First-principles data

r2SCAN predicts that wurtzite cadmium sulfide in P63mc has a volume of 25.5 Å³ per atom. In experiments on CdS (P63mc), the volume is 25.12 Å³/atom (diffraction). PBEsol gives the (10-10) surface of Sn6CuAu3Pd2 in P-3m1 (3.6 Å film) a surface energy of 0.79 J/m². r²SCAN+SOC gives Zn4Pt5Sc in P4/mmm a density of states within about 0.2 eV of the Fermi level of 0.294 states/eV per atom. r²SCAN+rVV10 gives CaCu3Si2Ge2O12 in C2/m (remark: doubtful) a mean electron effective mass of 7.65 electron masses. r2SCAN gives the (100) surface of Cu8P in I4/mmm (3.8 Å film) a computed band gap of 0.00 eV. DD-r²SCANH predicts that a Co atom occupying a Bi lattice site (Co_Bi) in dreyerite (bismuth vanadate) (12.5% Co) has a computed widest gap near the Fermi level of 2.894 eV, a computed gap between filled and empty levels of 2.894 eV, a net spin moment of the cell of 4 μB and a largest spin moment on one atom of 3.176 μB. HSE06 gives the (110) surface of LiCdBO3 in P-1 (13.1 Å film) a surface energy of 0.94 J/m². PBEsol predicts that the (110) surface of AuNbZr2 in P4/mmm (7.3 Å film) has a density of states within about 0.2 eV of the Fermi level of 1.238 states/eV per atom. HSE06 predicts that the (010) surface of VWO4 in Pbcn (16.6 Å film) (remark: not the ground state; doubtful: the cells may be in different spin or electronic states, so their differences needn't come from the stated change) has a computed band gap of 0.94 eV. PET-OMat-S (machine-learned potential) predicts that Cd substituting for Al (site 3 of 3) in Ca2Ag4Al5 in Fmmm (1 in 15) has a substitution energy of 0.07 eV. HSE06 predicts that the (11-20) surface of B8 aluminum phosphide (10.7 Å film) has a density of states within about 0.4 eV of the Fermi level of 0.126 states/eV per atom. PBEsol predicts that Ga2YLaO6 in R32 has a formation energy of -2.79 eV per atom. SevenNet-l3i5 (machine-learned potential) predicts that hafnium oxide in Pbcn has a volume of 12.4 Å³ per atom. As measured, HfO2 (P21/c) has a volume of 11.53 Å³/atom (diffraction). vdW-DF3-opt2 gives a freestanding sheet of CuP2BiSe6 in R-3 (1 layer) (remark: doubtful) an ionization potential of 5.95 eV. r²SCAN+SOC predicts that the (001) surface of Ag3Te2 in P-421m (20.5 Å film) (remark: doubtful: it includes the strain energy of another functional's geometry) has a surface energy of 0.26 J/m². HSE06 gives Cr4VTe8 in P-3m1 a density of states within about 0.4 eV of the Fermi level of 0.263 states/eV per atom, a spin polarisation near the Fermi level of 45.49 % and a largest spin moment on one atom of 3.587 μB. PBEsol predicts that the (001) surface of barium tellurate in P21/c (13.5 Å film) has an ionization potential of 5.41 eV. SOGGA predicts that the (100) surface of GaAg2SrSi in I4mm (8.9 Å film) has a surface energy of 1.06 J/m². r2SCAN predicts that a neutral native In interstitial (In_i) in Sn2In6AgAu7 in Pmm2 (32-atom cell, from the pure elements) has a formation energy of 1.31 eV. r2SCAN predicts that the (110) surface of NiRuSc2 in P4/mmm (11.2 Å film) has a density of states within about 0.2 eV of the Fermi level of 0.653 states/eV per atom. rVV10 predicts that CdSnZnO3 in P21/m has a computed widest gap near the Fermi level of 0.385 eV and a computed gap between filled and empty levels of 0.385 eV. MACE-MPA-0 (machine-learned potential) gives the (100) surface of GaIn2P2As in I-4m2 (8.2 Å film) a surface energy of 0.53 J/m². PBEsol predicts that Ga2Zn2Ca2Ba in R-3m has a lattice constant a of 4.546 Å and a lattice constant c of 30.45 Å. r2SCAN gives a Ru atom occupying a vanadium lattice site (Ru_V) in AlB2-type vanadium diboride in P6/mmm (1 in 8) a density of states within about 0.4 eV of the Fermi level of 0.426 states/eV per atom.